filled skutterudite PrFe4P12 | DFT-LDA | lattice parameter a 7.690 Å [measured: a = 7.813 Å (diffraction)]
skutterudite CoSb3 | vdW-DF-cx | lattice parameter a 9.016 Å [measured: a = 9.034 Å (skutterudite, 298 K)]